DFT results

| Formula | Symmetry | System | experiment | Theory | Calculated E_gap [eV] |
|---|---|---|---|---|---|
| yttrium tetraboride (YB4) | No. 127 | (1 0 1) facet, 5.2 Å film | bulk YB4 (tetragonal, P4/mbm): band gap = 0 eV (a metal, no gap) | PBEsol | 0.0 |
| chromium nitride (CrN) | No. 87 | (1 0 0) facet, 11.2 Å film | - | PBEsol | 0.0 |
| L12 TiPt3 | No. 221 | (3 1 1) facet, 7.1 Å film | - | HSE06 | 0.0 |
| ZrHf2S | No. 63 | - | - | HSE06 | 0.0 |
| TiPdZn2 | No. 216 | (1 1 0) facet, 8.6 Å film | - | HSE06 | 0.0 |
| Na2Li2PbSb2 | No. 166 | (10-11) facet, 8.4 Å film | - | HISS+SOC | 0.8 |
| Bi5Sb3O14 | No. 2 | - | - | PBEsol | 1.2 |
| LaAl2SnSi | No. 63 | - | - | HSE12s+SOC | 0.0 |
| CsRb2LaF6 | No. 12 | (0 1 0) facet, 7.0 Å film | - | HSE06 | 6.8 |
| InCu5 | No. 6 | - | - | WC | 0.0 |
| β-copper(I) iodide | No. 164 | - | CuI (F-43m): band gap = 2.95 eV | HISS+SOC | 3.1 |
| SnWMoSe3S3 | Cm | - | - | HSE06+D3(BJ) | 0.5 |
| In4Bi3SbO8 | No. 166 | - | - | HSE06 | 0.0 |
| Pb6HfO8 | No. 225 | - | - | r²SCAN+rVV10 | 0.4 |
| Ga3NPAs | Imm2 | - | - | HSEsol | 0.5 |
| MnCoGe | P-62m | (10-10) surface, 10.5 Å film | - | PBEsol+DMFT | 0.0 |
| LaPtRhGe2 | No. 129 | - | - | r²SCAN | 0.0 |
| Pd5SnSe2 | No. 139 | 2D slab, 1 layer | - | HSEsol | 0.0 |
| Hf8Sn | No. 139 | (1 0 0) facet, 14.2 Å film | - | HSE06 | 0.0 |
| Y2PdGe | No. 38 | (0 1 0) facet, 5.8 Å film | - | PBEsol | 0.0 |
| RbZnI3 | No. 12 | (0 0 1) facet, 11.7 Å film | - | HSEsol | 4.4 |
| Y2ZrSb3 | I4/mmm | (001) surface, 9.0 Å film | - | HSE06 | 0.0 |
| InAl2AsSb2 | No. 44 | (1 0 0) facet, 10.8 Å film | - | PBEsol | 0.7 |
| Ga2SeS | No. 10 | - | - | evGW0@r²SCAN | 2.5 |
| NiAu | P4/nmm | (101) surface, 10.4 Å film | - | HSE06 | 0.0 |
| Zr3Co2Cu3 | P-62m | (10-10) surface, 17.0 Å film | - | HSEsol | 0.0 |
| Zn2ZrGe2 | No. 63 | (0 0 1) facet, 9.5 Å film | - | HSE06 | 0.0 |
| Sc3P2 | No. 62 | - | - | WC | 0.0 |
| BaAuIn2Si | No. 42 | - | - | PBEsol | 0.0 |
| TiCoAl | No. 63 | (0 0 1) facet, 6.0 Å film | - | r²SCAN | 0.0 |
| Ti2W10AlCu3 | No. 42 | - | - | HSE06 | 0.0 |
| TiNbGe | No. 139 | (1 0 0) facet, 11.2 Å film | - | vdW-DF2 | 0.0 |